Relaxed structures from a DFT study of vanadium (V, which isn't a vacancy) on Zr's site in Pb2ZrTiO6 (R3m)

They can include metastable forms and reference structures, such as a clean host or a free molecule. Learned potentials proposed many of the starting structures, and made any amorphous part.

A periodic cell (O36Pb12Ti6VZr5, charge -1, net moment 2 μB), relaxed in DD-RSH-CAM with forces of up to 0.12 eV/Å left:
60
Lattice="5.7339 -6.621 -4.7477 -2.867 8.2762 -4.7477 5.7339 6.621 4.7477" pbc="T T T"
O 4.193 2.422 -7.617
Ti 2.901 1.677 -6.227
O 4.28 0.824 -5.313
O 2.832 3.29 -5.295
O 4.303 5.745 -5.33
O 7.102 5.733 -5.333
O 5.742 -1.742 -5.242
O 1.355 5.832 -5.236
Pb 5.835 3.392 -4.774
Pb 2.871 -1.624 -4.704
Pb 0.11 3.279 -4.715
Zr 5.752 0.01 -3.868
Zr 2.895 4.983 -3.853
Zr 8.67 4.999 -3.891
O 1.359 8.994 -2.966
O 7.226 -0.929 -2.87
O 4.188 -0.832 -2.858
O 5.744 1.743 -2.867
O 1.365 4.054 -2.861
O 4.394 4.1 -2.869
O 7.121 4.079 -2.916
O 2.835 6.74 -2.877
O 8.527 6.7 -2.872
O 7.207 9.044 -2.852
O 4.143 9.117 -2.891
Pb 6.054 -3.38 -2.487
Pb 0.106 6.977 -2.499
Pb 2.801 1.587 -2.371
Pb 8.604 1.856 -2.408
Pb 5.925 6.572 -2.42
Ti 2.922 -1.676 -1.482
Ti 8.612 -1.585 -1.461
Ti 5.688 3.28 -1.499
Ti 0.021 3.356 -1.474
Ti 2.933 8.248 -1.481
O 2.777 0.001 -0.56
O 1.403 2.427 -0.562
O 7.162 2.49 -0.597
O 10.024 2.453 -0.582
O 5.747 4.96 -0.605
O 7.165 7.439 -0.58
O 1.414 7.475 -0.591
O 4.277 7.486 -0.555
O 2.808 9.918 -0.612
O 4.27 12.409 -0.599
O 8.576 -0.048 -0.528
O 4.319 2.483 -0.549
Pb 0.123 0.109 0.008
Pb 5.667 0.089 0.028
Pb 2.847 4.817 0.051
V 2.868 1.648 0.794
Zr 8.624 1.67 0.905
Zr 5.702 6.585 0.883
O 2.717 3.288 1.783
O 8.544 3.423 1.877
O 4.201 5.651 1.877
O 7.225 5.756 1.85
O 5.759 8.33 1.851
O 4.347 10.619 1.878
Pb 5.739 3.277 2.349

A periodic cell (O36Pb12Ti6VZr5, charge -2, net moment 3 μB), relaxed in DD-RSH-CAM with forces of up to 0.18 eV/Å left:
60
Lattice="5.7339 -6.621 -4.7477 -2.867 8.2762 -4.7477 5.7339 6.621 4.7477" pbc="T T T"
O 4.168 2.412 -7.573
Ti 2.908 1.679 -6.232
O 4.276 0.834 -5.307
O 2.831 3.29 -5.297
O 7.127 5.75 -5.328
O 1.37 5.791 -5.255
O 4.297 5.765 -5.311
O 5.725 -1.716 -5.248
Pb 2.868 -1.645 -4.703
Pb 0.088 3.282 -4.723
Pb 5.816 3.37 -4.734
Zr 5.733 -0.001 -3.872
Zr 2.877 4.974 -3.857
Zr 8.672 4.996 -3.885
O 7.225 -0.877 -2.864
O 4.194 -0.849 -2.871
O 5.749 1.758 -2.886
O 1.351 4.062 -2.87
O 4.404 4.098 -2.882
O 7.119 4.086 -2.924
O 2.856 6.707 -2.867
O 8.541 6.704 -2.88
O 1.49 8.961 -2.859
O 7.212 9.043 -2.883
O 4.178 9.09 -2.889
Pb 6.086 -3.399 -2.48
Pb 0.106 7.037 -2.51
Pb 8.596 1.767 -2.391
Pb 5.872 6.608 -2.409
Pb 2.734 11.496 -2.398
Pb 2.771 1.549 -2.323
Ti 2.9 -1.71 -1.483
Ti 8.609 -1.633 -1.485
Ti 5.688 3.287 -1.509
Ti 0.01 3.368 -1.479
Ti 2.893 8.263 -1.495
O 2.829 -0.067 -0.583
O 8.593 -0.027 -0.57
O 1.363 2.477 -0.572
O 4.361 2.504 -0.553
O 7.176 2.486 -0.612
O 10.016 2.458 -0.6
O 5.76 4.971 -0.612
O 7.159 7.448 -0.595
O 1.422 7.459 -0.574
O 4.289 7.473 -0.579
O 2.821 9.922 -0.598
O 4.275 12.382 -0.606
Pb 0.094 0.111 0.042
Pb 5.625 0.081 0.045
Pb 2.836 4.815 0.063
V 2.861 1.656 0.761
Zr 8.603 1.659 0.883
Zr 5.705 6.593 0.869
O 8.567 3.421 1.842
O 7.249 5.776 1.837
O 5.771 8.339 1.839
O 2.759 3.433 1.895
O 4.213 5.694 1.874
O 4.362 10.638 1.864

A periodic cell (O36Pb12Ti6VZr5, charge -3), relaxed in DD-RSH-CAM with forces of up to 0.14 eV/Å left:
60
Lattice="5.7339 -6.621 -4.7477 -2.867 8.2762 -4.7477 5.7339 6.621 4.7477" pbc="T T T"
O 4.254 2.388 -7.632
Pb 2.916 4.89 -7.122
Ti 2.814 1.649 -6.275
O 4.32 5.734 -5.354
O 4.304 0.825 -5.338
O 2.884 3.303 -5.318
O 7.137 5.721 -5.329
O 1.475 5.8 -5.307
O 5.722 -1.728 -5.245
Pb 2.884 -1.651 -4.707
Pb 5.682 3.366 -4.733
Zr 5.736 -0.016 -3.916
Zr 2.804 4.978 -3.884
Zr 8.603 4.997 -3.92
O 7.259 -0.899 -2.888
O 4.211 -0.814 -2.871
O 5.759 1.743 -2.88
O 1.343 4.06 -2.863
O 4.403 4.134 -2.895
O 7.093 4.081 -2.896
O 2.89 6.733 -2.892
O 8.589 6.709 -2.876
O 1.478 9.088 -2.912
O 4.197 9.063 -2.883
O 7.269 9.079 -2.856
Pb -0.08 7.022 -2.491
Pb 2.568 11.404 -2.473
Pb 8.602 1.707 -2.386
Pb 5.693 6.558 -2.385
Pb 2.84 1.583 -2.315
Ti 2.827 -1.708 -1.538
Ti 8.575 -1.645 -1.535
Ti -0.015 3.341 -1.506
Ti 5.732 3.284 -1.543
Ti 2.872 8.246 -1.529
O 8.609 -0.023 -0.577
O 10.031 2.444 -0.583
O 4.328 2.479 -0.574
O 7.188 2.502 -0.579
O 5.749 4.972 -0.593
O 7.163 7.434 -0.573
O 1.414 7.467 -0.616
O 4.296 7.452 -0.581
O 2.866 9.911 -0.598
O 2.881 0.043 -0.502
O 1.422 2.464 -0.539
O 4.339 12.405 -0.514
Pb 5.56 0.049 -0.002
Pb 0.116 0.127 0.025
Pb 2.812 4.783 0.021
Pb 5.686 9.912 0.048
V 2.854 1.661 0.759
Zr 8.575 1.632 0.856
Zr 5.715 6.572 0.873
O 2.911 3.317 1.809
O 8.655 3.409 1.862
O 4.214 5.683 1.861
O 7.264 5.776 1.885
O 5.73 8.335 1.859
O 4.344 10.643 1.87

A periodic cell (O36Pb12Ti6VZr5, charge -3, net moment 2 μB), relaxed in DD-RSH-CAM with forces of up to 0.14 eV/Å left:
60
Lattice="5.7339 -6.621 -4.7477 -2.867 8.2762 -4.7477 5.7339 6.621 4.7477" pbc="T T T"
O 4.234 2.322 -7.591
Pb 2.847 4.975 -7.097
Ti 2.847 1.668 -6.246
O 5.683 -1.722 -5.263
O 4.282 0.822 -5.332
O 2.874 3.283 -5.317
O 4.362 5.737 -5.302
O 1.582 5.781 -5.309
O 7.153 5.758 -5.327
Pb 2.882 -1.692 -4.728
Pb 5.698 3.369 -4.71
Zr 5.739 -0.003 -3.903
Zr 8.618 5.007 -3.893
Zr 2.81 4.964 -3.834
O 4.226 -0.861 -2.908
O 7.215 -0.923 -2.883
O 5.704 1.738 -2.884
O 1.31 4.076 -2.872
O 4.405 4.11 -2.893
O 7.079 4.072 -2.928
O 2.89 6.706 -2.876
O 8.573 6.697 -2.866
O 4.233 9.043 -2.855
O 7.277 9.067 -2.908
O 1.535 9.022 -2.84
Pb -0.078 7.053 -2.524
Pb 2.544 11.409 -2.468
Pb 8.654 1.704 -2.401
Pb 5.7 6.594 -2.402
Pb 2.83 1.508 -2.281
Ti 2.804 -1.727 -1.558
Ti 8.581 -1.682 -1.49
Ti 5.726 3.286 -1.511
Ti 0.001 3.355 -1.48
Ti 2.851 8.265 -1.509
O 8.608 -0.018 -0.606
O 10.026 2.436 -0.638
O 1.358 2.477 -0.579
O 7.187 2.5 -0.622
O 5.75 4.974 -0.623
O 1.427 7.444 -0.583
O 4.299 7.446 -0.607
O 7.151 7.464 -0.619
O 2.843 9.896 -0.592
O 2.952 0.039 -0.527
O 4.371 2.532 -0.548
O 4.307 12.358 -0.512
Pb 5.452 -0.019 -0.02
Pb 0.133 0.131 0.043
Pb 5.684 9.932 0.041
Pb 2.847 4.838 0.079
V 2.855 1.693 0.784
Zr 8.56 1.589 0.855
Zr 5.716 6.605 0.854
O 8.681 3.366 1.773
O 4.21 5.762 1.842
O 7.256 5.801 1.817
O 5.721 8.357 1.813
O 2.966 3.462 1.91
O 4.329 10.628 1.855

A periodic cell (O36Pb12Ti6VZr5, charge -3, net moment 2 μB), relaxed in DD-RSH-CAM with forces of up to 0.12 eV/Å left:
60
Lattice="5.7339 -6.621 -4.7477 -2.867 8.2762 -4.7477 5.7339 6.621 4.7477" pbc="T T T"
O 4.196 2.398 -7.574
Ti 2.871 1.675 -6.233
O 5.718 -1.709 -5.268
O 4.269 0.81 -5.328
O 2.83 3.249 -5.287
O 4.249 5.644 -5.267
O 7.191 5.607 -5.29
O 1.347 5.784 -5.237
Pb 5.762 3.5 -4.761
Pb 2.873 -1.652 -4.703
Pb -0.002 3.306 -4.703
Zr 5.714 0.035 -3.885
Zr 2.846 4.977 -3.872
Zr 8.626 5.005 -3.865
O 4.185 -0.859 -2.879
O 7.184 -0.872 -2.913
O 5.71 1.735 -2.854
O 1.346 4.023 -2.858
O 7.126 4.03 -2.896
O 4.393 4.081 -2.879
O 2.889 6.689 -2.871
O 8.6 6.712 -2.89
O 4.229 9.034 -2.898
O 7.242 9.036 -2.878
O 1.531 8.959 -2.838
Pb 6.114 -3.367 -2.473
Pb 0.034 7.038 -2.497
Pb 8.588 1.749 -2.365
Pb 5.701 6.674 -2.398
Pb 2.845 1.627 -2.303
Ti 2.912 -1.698 -1.493
Ti 8.604 -1.597 -1.528
Ti 5.709 3.304 -1.514
Ti 0.008 3.379 -1.49
Ti 2.85 8.288 -1.496
O 2.831 -0.065 -0.585
O 8.59 0.06 -0.566
O 1.355 2.461 -0.576
O 4.341 2.5 -0.575
O 7.152 2.481 -0.586
O 10.007 2.493 -0.597
O 5.75 4.961 -0.632
O 4.318 7.435 -0.621
O 7.159 7.424 -0.614
O 1.425 7.46 -0.577
O 2.92 9.88 -0.578
O 4.283 12.393 -0.607
Pb 0.134 0.107 0.044
Pb 5.684 0.109 0.054
Pb 2.848 4.849 0.077
V 2.88 1.651 0.766
Zr 8.631 1.659 0.88
Zr 5.734 6.612 0.852
O 4.283 5.66 1.82
O 7.243 5.744 1.829
O 5.72 8.334 1.84
O 2.739 3.419 1.883
O 8.572 3.42 1.852
O 4.383 10.653 1.853
Pb 5.649 3.331 2.385
